Calculated properties

LaScZn17 (R3m) / r²SCAN / mean atomic volume: 16 Å³ per atom
tetragonal AuMgSrSi₂ (I4̄m2) / r²SCAN / mean atomic volume: 20 Å³ per atom
WMo7 (R-3m) / r²SCAN / mean atomic volume: 16 Å³ per atom
monoclinic MnK₄As₂S₈ (P2/c) / r2SCAN+rVV10 / mean atomic volume: 26 Å³ per atom [experiment: volume = 26.67 Å³/atom (293 K, diffraction)]